Formula & Symmetry & System & Theory & Remark & Net moment [μB/atom] & measured \\
\hline
In2FeMn & Fm-3m & - & DFT (PBEsol) & - & 1.3 & - \\
CrSrF6 & P312 & - & hybrid DFT (HSE06) & - & 0.2 & - \\
VZrHf2N4 & Pmmm & same cell size and shape as Hf2ZrTiN4 & DFT (r2SCAN) & - & 0.3 & - \\
NiCoBaSb2 & I-4m2 & - & LAK & - & 0.4 & - \\
CoGa2Se4 & I-42m & - & HISS & - & 0.0 & - \\
NbCrBa2SO5 & I4mm & - & LAK & not the ground state & 0.3 & - \\
FeK2GeTe4 & I-42m & uniaxially strained by -0.5% along [001] & r2SCAN+rVV10 & - & 0.5 & - \\
B2 MnNi & - & - & r2SCAN+SOC & - & 2.4 & - \\
NaLi2MoF6 & R-3 & +3% uniaxial strain along [0001], other dimensions held & DFT (LDA) & - & 0.3 & - \\
AlMn2Mo & Fm-3m & -4.5% (001) biaxial strain, out-of-plane dimension fixed & PBEsol+SOC & - & 0.3 & - \\
MnO & R3m & - & DFT (LDA) & - & 0.0 & - \\
AuAgMg4Eu2 & Amm2 & - & PBEsol+U & - & 1.8 & - \\
Co2PtSc & P4/mmm & at a pressure of 10 GPa & AM05 & doubtful: the run may have ended in a false, metastable or unconverged electronic or spin state & 0.0 & - \\
VHfSi2O7 & C2 & at a pressure of 4.5 GPa & PBEsol+SOC & - & 0.3 & - \\
AlTiH6 & R-3 & same cell size and shape as CrAlH6 & DFT (PBEsol) & - & 0.1 & - \\
GaInFeMn & Pmmm & -3% (010) biaxial strain, out-of-plane dimension fixed & optB88-vdW & - & 1.1 & - \\
WCrCl2F4 & C2/m & - & DFT (r2SCAN) & - & 0.2 & - \\
VPbO2H & P4/mmm & - & BLYP & not the ground state & 0.4 & - \\
CdVBr4 & C2/m & - & rVV10 & - & 0.5 & - \\
MoCd4 & Im-3m & on the lattice of MoIn4 & optB86b-vdW+SOC & - & 0.4 & - \\
VIr & Pm-3m & - & HSEsol & - & 1.0 & - \\
PdFe4Hf & F-43m & sheared by +6.75% between the [110] and [001] axes & DFT (LDA) & - & 1.3 & - \\
NiAlO3 & R-3 & - & DFT (PBEsol) & - & 0.2 & - \\
tetragonal MoO2 & - & - & DFT (LDA) & - & 0.5 & - \\
Heusler SnCo2Mn & - & uniaxially strained by -1.5% along [110] & DFT (r2SCAN) & - & 1.3 & unstrained SnCo2Mn (Fm-3m): saturation moment per atom = 1.27 μB (saturation magnetisation) \\
ZnIrCo2 & P4/mmm & - & PBEsol+SOC & - & 1.0 & - \\
Zr2Co2Ag & Immm & -0.75% biaxial strain in the (001) plane & DFT (PBEsol) & - & 0.0 & - \\
Mn2ZrO6 & P-31m & - & AM05+U+SOC & not the ground state & 0.7 & - \\
RhV & Pm-3m & - & WC & - & 0.8 & - \\
TiN & P-6m2 & - & DFT (LDA) & - & 0.1 & - \\
Ni5Fe3 & P2/m & - & mBEEF & - & 1.5 & - \\
InMn2CuS4 & I-42m & - & B3LYP & - & 0.0 & - \\